Simulation summary

When Hf$_6$CN$_2$ (space group P$\bar{3}$1m) is calculated with r²SCAN, the volume is 15.8 Å³ per atom.

We ran HSE06 on calcium metagermanate wollastonite (space group P$\bar{1}$) and found that its theoretical least direct gap is 5.56 eV, its density is 3.66 g/cm³ and its energy above competing phases is -14 meV/atom. In the lab, it shows a density of 3.75 g/cm³ (wollastonite type).

When ZrBaN$_2$ (space group P4/nmm) is calculated with DD-RSH-CAM with spin-orbit coupling, the theoretical band gap is 2.31 eV. As measured, it has a band gap of 1.97 eV (polycrystal, optical absorption edge).

When weberite-type TaLa$_3$O$_7$ (space group Cmcm) is calculated with r2SCAN+rVV10, the bulk modulus is 133 GPa.

We ran HSE06 with spin-orbit coupling on copper germanium telluride (space group Imm2) and found that its theoretical band gap is 0.00 eV.

We ran r2SCAN+rVV10 on BeCdSi2P4 (space group I-42m) and found that its volume is 18.6 Å³ per atom.

When β-tin monosulfide is calculated with HSE06, the theoretical least direct gap is 1.11 eV and the theoretical band gap with spin-orbit coupling is 0.55 eV. In the lab, SnS (orthorhombic, Pnma) shows a smallest direct gap of 1.3 eV. In the lab, SnS (orthorhombic, distorted NaCl) shows a band gap of 1.09 eV (300 K, direct).

We ran r²SCAN on AlHfFe$_2$ (space group Fm$\bar{3}$m) and found that its density is 9.16 g/cm³, its energy above competing phases is 156 meV/atom, its cohesive energy is 4.99 eV/atom and its states at Fermi level is 0.90 per eV per atom.

When Pr$_3$Si$_2$S$_8$Cl (space group C2/c) is calculated with r²SCAN (remark: 4f levels left out), the theoretical band gap is 3.19 eV.

We ran r²SCAN on La2Mg5Ag5 (space group Pmmm) and found that its formation energy is -0.24 eV per atom.

We ran HSE06 on Hg4CdTeSe4 (space group I-4) and found that its formation energy is -0.39 eV per atom.

We ran r2SCAN+rVV10 on a (20$\bar{1}$)-oriented surface of Sc$_5$Ge$_2$ (space group C2/c) and found that its work function is 3.67 eV.